First-principles data

compound  symmetry  case  functional  remark  volume [Å³ per atom]  experiment
ZnSiO3  #161  -  HSE06  -  8.4  ZnSiO3 (C2/c): volume = 11.05 Å³/atom (diffraction)
Ga2Ag2SeSTe2  #5  +0.5% biaxial strain in the (001) plane  HSE06  -  27.1  -
Ni3Ti3GeSi2  #189  -  PET-OMat-S (machine-learned potential)  -  13.5  -
Sn4GeSi3  #160  -  BEEF-vdW  -  28.9  -
SbAlF6  #148  -  r²SCAN  -  13.5  -
AlAgB4  #71  -  PBEsol  -  9.3  -
CoAuBi3  P21/m  -1% biaxial strain in the (001) plane  r²SCAN  -  24.6  -
CaAgBi  P63mc  -  GAM  doubtful: it relaxed to a cell whose proportions differ from the given one's by over 8%  29.0  -
Ta2NbGeSi5  C2  -  PBEsol  -  14.6  -
BaRh2O6  P-31m  -  PBEsol  -  14.4  -
RhB  #194  -  PET-OMat-S (machine-learned potential)  -  10.2  -
Y2La3Mg  #123  +1.5% uniaxial strain along [110]  OFR2  -  33.2  -